Crystal & Space group & System & Functional & Result & measured \\
\hline
Cd6S4SeTe & P1 & Ga substituting for Cd (next to 3 S and 1 Se), 1 in 24 & r²SCAN & cell parameter a 4.267 angstrom; length of lattice vector b 7.370 angstrom; lattice constant c 11.27 angstrom; volume change per atom -0.235 % & - \\
Co8AlB3 & P422 & - & OFR2 & DOS near E$_{F}$ (about ±0.4 eV) 0.933 states/eV per atom; spin polarization P close to the Fermi level -55.41 %; largest atomic spin magnetic moment 1.204 Bohr magnetons & - \\
orthorhombic PdScSi & Pnma & (001) surface, 3.7-Å-thick slab & PBEsol+DMFT & theoretical VBM–CBM gap 0.00 eV & bulk PdScSi (Pnma): band gap 0 eV (a metal, no gap) \\
monoclinic InZn$_{3}$Ca$_{2}$ & Cm & - & HSEsol & DOS near E$_{F}$ (about ±0.2 eV) 0.380 states/eV per atom & - \\